Simulation summary

β-Fe₂PO₅, ε_[110] = +1%, uniaxial
functional: PET-OMat-S (machine-learned potential)
atomic volume: 11.5 Å³ per atom
experimental value: unstrained Fe2PO5 (I41/amd): volume 11.08 Å³/atom (293 K, diffraction)

hexagonal NdFe₂In₉ in P6/mmm, No. 191
functional: DFT-PBE
formation energy: 0.03 eV per atom

tetragonal CuNiSn in I4/mmm, No. 139, keeping the CuAuSn lattice
functional: DFT-PBEsol
density of states N(E) averaged over approximately E_F ± 0.2 eV: 0.690 states/eV per atom

HfZr2GeO8 in I-4, +1% biaxial strain in the (001) plane, other dimensions held
functional: HSE06@PBE
calculated minimum vertical band gap: 6.233 eV

zinc-blende indium phosphide, +2.4% [110]/[001] shear strain
functional: DFT-r2SCAN
lowest zone-centre optic mode frequency (negative when imaginary): 293.4 cm⁻¹

monoclinic ordered CdS₀.₂₅Se₀.₂₅Te₀.₅ in Pm, No. 6, at 2 gigapascals
functional: DFT-PBE
unit cell dimension a: 6.207 angstrom
b-axis length: 4.420 angstrom
cell length c: 8.871 angstrom
density: 5.567 g/cc
average nearest-neighbor distance: 2.637 angstrom
shortest Cd–X distance (X in the first shell): 2.543 angstrom

cubic germanium telluride in Fm3̄m, No. 225
functional: rev-vdW-DF2
formation energy: -0.10 eV per atom
experimental value: GeTe (R3m): formation enthalpy -7.8 kcal/mol, or -0.169 eV/atom (298 K)

KGaCuAs2 in P-4m2
functional: DFT (LDA)
remark: doubtful
density of states N(E) averaged over approximately E_F ± 0.2 eV: 0.199 states/eV per atom

alpha-NaOH in Cmcm
functional: PBE+D3
formation energy: -1.45 eV per atom
experimental value: formation enthalpy -425 kJ/mol (rhombic, 298 K)

CdZnTe2 in P3m1
functional: GW (G0W0@PBE)
calculated E_gap: 1.61 eV

Cs2TlInF6 in Fm-3m
functional: PBE0
calculated minimum vertical band gap: 6.355 eV

rock-salt zirconium nitride
functional: DFT-PBE
atomic volume: 12.0 Å³ per atom
experimental value: volume 11.99 Å³/atom (diffraction)

SiO2 in C2/c, -1.5% uniaxial strain along [100]
functional: GLLB-SC
electron band mass: 0.58 m0
experimental value: SiO2 (amorphous): electron mass 0.5 m_e (film, tunnelling effective mass, thermally grown thin oxide, Fowler-Nordheim tunnelling)

trigonal NbSi₇C₈ in P3m1, No. 156
functional: DFT-r2SCAN
density of states N(E) averaged over approximately E_F ± 0.4 eV: 0.116 states/eV per atom

fcc nickel
functional: DFT (LDA)
density of states N(E) averaged over approximately E_F ± 0.2 eV: 1.715 states/eV per atom
⟨v_F⟩: 2.785 10⁵ m/s
degree of spin polarisation around E_F: -78.01 %
maximum local spin moment: 0.594 μ_B
experimental value: ordered moment 0.6 μB (fcc, for Ni, 0 K, neutron diffraction)

monoclinic CrCoSn₂ in P2/m, No. 10
functional: DFT-PBEsol
density of states N(E) averaged over approximately E_F ± 0.4 eV: 0.839 states/eV per atom
degree of spin polarisation around E_F: -5.13 %
maximum local spin moment: 2.538 μ_B

monoclinic NiFe in C2/m, No. 12, ε_[001] = +1.6%, uniaxial
functional: revTPSS
density of states N(E) averaged over approximately E_F ± 0.2 eV: 0.827 states/eV per atom
⟨v_F⟩: 3.231 10⁵ m/s
degree of spin polarisation around E_F: -61.93 %
maximum local spin moment: 2.691 μ_B
experimental value: unstrained Fe0.5Ni0.5 (alloy, Fm-3m): ordered moment 2.54 μB (single crystal, for Fe, 300 K, disordered, neutron scattering)

β-germanium nitride in P6₃/m, No. 176
functional: PBE+D3
remark: doubtful: it includes the strain energy of another functional's geometry
formation energy: -0.08 eV per atom
experimental value: Ge3N4 (phase not stated): formation enthalpy -65.3 kJ/mol (298 K)

Ge7Si5 in Cm
functional: HSE06@PBE
calculated minimum vertical band gap: 1.240 eV

W3MoS8 in P-6m2
functional: GFN1-xTB (tight binding)
lowest zone-centre optic mode frequency (negative when imaginary): 14.67 cm⁻¹

MoO3, sheet
functional: DFT (LDA)
electron band mass: 0.52 m0

monoclinic SnSi₂ in Cm, No. 8
functional: PET-OMat-S (machine-learned potential)
atomic volume: 24.9 Å³ per atom

InN in F-43m
functional: DFT-HSE06
calculated minimum vertical band gap: 0.510 eV
experimental value: band gap 0.61 eV (zincblende, direct)

Rb2LiTe3 in Cmcm
functional: DFT-PBEsol
remark: doubtful
density of states N(E) averaged over approximately E_F ± 0.4 eV: 0.423 states/eV per atom

Co in Fm-3m
functional: DFT (LDA)
atomic volume: 10.1 Å³ per atom
experimental value: volume 11.17 Å³/atom (diffraction)

monoclinic Sc₂GeSiO₇ in Cm, No. 8, (010) biaxial strain, ε = +2.4%
functional: DFT-PBE
atomic volume: 12.6 Å³ per atom

tetragonal Fe₃Cu₅ in P4mm, No. 99
functional: EAM (force field)
atomic volume: 11.9 Å³ per atom

trigonal ordered AlAs₀.₅Sb₀.₅ in P3m1, No. 156, under uniaxial strain of +4.5% in the [11̄00] direction, other dimensions fixed
functional: DFT-PBE
strain energy per atom: 16.15 meV atom⁻¹
uniaxial stress σ (positive in tension): 4.132 GPa

tetragonal Ca₂ScTaO₆ in P4/mmm, No. 123
functional: DFT-PBE
calculated E_gap: 2.10 eV

rhombohedral silver aluminium sulfide (AgAlS₂) in R3m, No. 160
functional: DFT-PBEsol
calculated E_gap: 1.67 eV
experimental value: AgAlS2 (chalcopyrite, I-42d): band gap 3.13 eV

BaCaFe2O6 in P4/mmm
functional: DFT-PBE
magnetic moment per atom: 0.73 Bohr magnetons per atom

tetragonal Na₂SrTa₂Te₇ in I4/mmm, No. 139
functional: SevenNet-l3i5 (machine-learned potential)
atomic volume: 34.9 Å³ per atom